Task: estimate the PBEsol result for Pb2HfTiO6 (R3m).
Answer: computed VBM–CBM gap 2.57 eV

Task: estimate the vdW-DF result for ilmenite-type ZnSiO3 (R-3) (under uniaxial strain of -0.75% in the [1-100] direction).
Answer: computed VBM–CBM gap 3.93 eV

Q: What does PBE give for VWMo2Si8 (I-4m2)?
A: The computed VBM–CBM gap is 0.00 eV.

Task: estimate the LDA result for Mg2SnSiO6 (Cm).
Answer: computed VBM–CBM gap 2.11 eV

Q: What does LDA give for NbW2Si6 (C222) (under uniaxial strain of +2% in the [100] direction)?
A: The computed VBM–CBM gap is 0.00 eV.

Task: estimate the GW (G0W0 from PBE) result for ordered AlSe0.5S0.5 (P-6m2).
Answer: computed VBM–CBM gap 2.21 eV

Task: estimate the LDA result for Zn3SSe2 (P-3m1) (P = 3 GPa).
Answer: computed VBM–CBM gap 0.00 eV

Task: estimate the HSE06@PBE result for ordered Ge0.5Si2.5N4 (Pm) (biaxially strained by +3% in the (001) plane, cell otherwise fixed).
Answer: computed VBM–CBM gap 4.95 eV

Task: estimate the PBE result for a sheet of ordered In0.5Ga0.5S (in-plane uniaxial ε = +3%, ⊥ shortest lattice translation).
Answer: computed VBM–CBM gap 1.70 eV

Q: What does HSE06 give for rutile PdF2 (P4_2/mnm)?
A: The computed VBM–CBM gap is 0.00 eV.

Q: What does PBEsol give for WC-type NbN (ε_biax = +0.75% in the (0001) plane)?
A: The computed VBM–CBM gap is 0.00 eV.
Experiment gives unstrained NbN (Fm-3m) a band gap of 0 eV (a metal, no gap).

Task: estimate the HSE06@PBE result for MgBeTe4 (P2_1/c).
Answer: computed VBM–CBM gap 1.04 eV

Task: estimate the HSEsol result for CuSnP2 (I-42d).
Answer: computed VBM–CBM gap 0.00 eV

Q: What does HSE06 give for P2Se5 (Fdd2) (ε_biax = +1.2% in the (100) plane)?
A: The computed VBM–CBM gap is 1.27 eV.

Q: What does r2SCAN+D3(BJ) give for Sc4SeTe5 (Cm) (at 4 GPa)?
A: The computed VBM–CBM gap is 0.36 eV.

Task: estimate the HSE06@PBE result for GeCP2H5I3 (Amm2) (at the lattice parameters of SnCP2H5I3).
Answer: computed VBM–CBM gap 1.59 eV

Q: What does PBEsol give for Mo3O (P-31c) (P = 1.5 GPa)?
A: The computed VBM–CBM gap is 0.00 eV.

Q: What does PBEsol give for LiCaTl2 (F-43m)?
A: The computed VBM–CBM gap is 0.00 eV.

Task: estimate the PBE0 result for Ag2HfMoF12 (Cmmm) (under uniaxial strain of +1% in the [010] direction) (remark: doubtful: the step to a band edge, which was taken from another method's bands, may not hold here).
Answer: computed VBM–CBM gap 1.48 eV

Task: estimate the PBEsol result for SrNi2Ge2 (I4/mmm) (at 6 GPa).
Answer: computed VBM–CBM gap 0.00 eV
In experiments on SrNi2Ge2 (ThCr2Si2 type, I4/mmm) at ambient pressure, the band gap is 0 eV (a metal, no gap).

Task: estimate the optB88-vdW result for KInSe2 (P-4m2).
Answer: computed VBM–CBM gap 0.55 eV
When KInSe2 (C2/c) is measured, the band gap is 2.71 eV (film, UV/visible spectroscopy).

Task: estimate the AM05 result for NbNO (I4_1md) (ε_biax = +3% in the (001) plane).
Answer: computed VBM–CBM gap 0.86 eV
In experiments on NbNO (P21/c), the band gap is 2.1 eV (film).

Q: What does r2SCAN+SOC give for AgPbAs (P4_2/mmc) (P = 3 GPa)?
A: The computed VBM–CBM gap is 0.00 eV.

Task: estimate the HSE06 result for a sheet of ZrSeTe.
Answer: computed VBM–CBM gap 0.00 eV

Q: What does PBE give for BiScAl2O6 (I-42m) (P = 4 GPa)?
A: The computed VBM–CBM gap is 2.46 eV.

Q: What does PBE give for LuIn2N3 (Immm)?
A: The computed VBM–CBM gap is 0.23 eV.

Q: What does PBEsol give for a sheet of Bi5SbTe9 (biaxial in-plane strain ε = -0.5%)?
A: The computed VBM–CBM gap is 0.87 eV.

Q: What does B3LYP give for KCdSb (P4/nmm) (ε_biax = -1% in the (001) plane)?
A: The computed VBM–CBM gap is 0.00 eV.

Q: What does rSCAN give for ordered NiGe0.5Si0.5 (Pmn2_1) (ε_biax = +2% in the (010) plane)?
A: The computed VBM–CBM gap is 0.00 eV.

Q: What does r2SCAN give for Sr2NiMoS6 (Fm-3m)?
A: The computed VBM–CBM gap is 0.00 eV.

Q: What does rev-vdW-DF2 give for Sn2Si4C5Ge (P3m1) (biaxially strained by -3% in the (0001) plane, cell otherwise fixed)?
A: The computed VBM–CBM gap is 0.00 eV.

Task: estimate the GW (G0W0 from PBE) result for 2H-GaP (-2.4% strain along the [0001] axis, no transverse cell relaxation).
Answer: computed VBM–CBM gap 1.85 eV
Experimentally, GaP (P63mc) has a band gap of 2.19 eV (nanostructure, film, 10 K, photoluminescence excitation).